{"compound": "Co", "space_group": "Fd-3m", "experiment": "Co (Fm-3m): volume = 11.17 Å³/atom (diffraction)", "method": "DFT (PBE)", "volume [Å³/atom]": 11.5}